Calculated properties

With PBEsol, we obtain for trigonal Sr₃Sc₂ZrO₉ (strontium scandium zirconium oxide) (No. 164) (lattice parameters set to Ba₃Sc₂ZrO₉ values) a density of states within about 0.4 eV of the Fermi level of 0.747 states/eV per atom.
With HSE06, we obtain for tetragonal Y-Ag-Zn-Ga compound Y₂AgZn₄Ga₃ (No. 115) a lowest optical phonon at the zone centre (negative if imaginary) of 62.53 cm⁻¹.
Calculations on orthorhombic CISb (No. 59) with HSE06+D3 yield a density of 3.398 g/cm³, a mean distance to the nearest neighbour of 1.898 Å, a lattice constant a of 4.705 Å, a lattice constant b of 6.851 Å, a lattice constant c of 7.902 Å and a mean distance from the Sb site to its first shell of neighbours of 1.856 Å.
With r2SCAN+SOC, we obtain for tetragonal ordered Mg₀.₆Hg₀.₄Se (No. 119) a calculated band gap of 0.89 eV.
With LDA, we obtain for cubic Mn-Pt compound Mn₃Pt (No. 221) (magnetic configuration: parallel) a calculated band gap of 0.00 eV. Experimentally, Mn3Pt (cubic L1_2, Pm-3m) has a band gap of 0 eV (metallic, no gap).
Calculations on tetragonal Co-Au compound Co₄Au₅ (No. 139) with SevenNet-0 (machine-learned potential) yield a volume of 15.4 Å³/atom.
Calculations on Cd5S3Se2 (Immm) with HSE06 yield a lattice constant a of 3.918 Å, a lattice constant b of 5.557 Å, a lattice constant c of 19.64 Å, a density of 6.338 g/cm³, a mean distance to the nearest neighbour of 2.740 Å and a shortest distance from Cd to its first shell of neighbours of 2.725 Å.
Calculations on cubic krypton (No. 229) with PET-MAD-S 1.6+D3(BJ) (machine-learned potential) yield a volume of 48.4 Å³/atom.
Calculations on ZrTaSe4 (P-3m1) with r²SCAN yield a density of states within about 0.2 eV of the Fermi level of 0.416 states/eV per atom.
With r²SCAN, we obtain for L12 Ni3Sn (Pm-3m) (remark: doubtful: the average over energy may be far from the value at the Fermi level itself, and can even change the other way) a density of states within about 0.2 eV of the Fermi level of 0.677 states/eV per atom.
With HSE06+D3(BJ), we obtain for monoclinic C₂₀H₂₈Br₂O₄ (No. 14) (remark: doubtful: the cell isn't fully relaxed) a volume of 9.6 Å³/atom. Measurements on C20H28Br2O4 (P21/c) find a volume of 9.72 Å³/atom (100 K, diffraction).
Calculations on orthorhombic NaGaSe₂ (sodium gallium selenide) (No. 72) (lattice parameters set to AgGaSe₂ values) with HSE06+D3 (remark: doubtful) yield a hole mass (harmonic mean over directions) of 0.589 m_e.
Calculations on triclinic C₂₀H₁₀N₂ (No. 2) (at 1.5 gigapascals) with TASK (remark: doubtful) yield a hole mass (harmonic mean over directions) of 2.447 m_e.
Calculations on rhombohedral strontium orthovanadate (No. 166) (-1% equibiaxial strain in (101̄0)) with PBEsol (remark: doubtful) yield an electron effective mass of 1.97 m_e.
With HSE06, we obtain for In4NAs2Sb (R3m) (-3% uniaxial strain along [0001], other dimensions held) a density of states within about 0.2 eV of the Fermi level of 0.087 states/eV per atom.
With r2SCAN+rVV10, we obtain for orthorhombic copper(II) metasilicate (No. 51) (-1.6% equibiaxial strain in (001)) (remark: not the ground state) a magnetic moment of 0.20 μB/atom.